| crystal | symmetry | expt. | method | result |
|---|---|---|---|---|
| monoclinic Ba₂ErCl₇ | P2₁/c, no. 14 | volume 27.70 Å³/atom (300 K, diffraction) | r²SCAN+rVV10 | volume 27.3 A^3/atom |
| orthorhombic Rb₂SnCl₂F₂ | Pnma, no. 62 | - | DD-r²SCANH with spin-orbit coupling | calculated bandgap energy 6.43 eV |
| orthorhombic Cs₂Se₂S | Pmc2₁, no. 26 | - | Boltzmann equation in r²SCAN | mean relative phonon linewidth at room temperature (BTE, r2SCAN) 14.70 % |
| (112̄0)-oriented hexagonal ordered HfSe₀.₂₅S₀.₇₅ surface | P6̄m2, no. 187 | - | r²SCAN | surface energy γ 1.81 J/m^2 |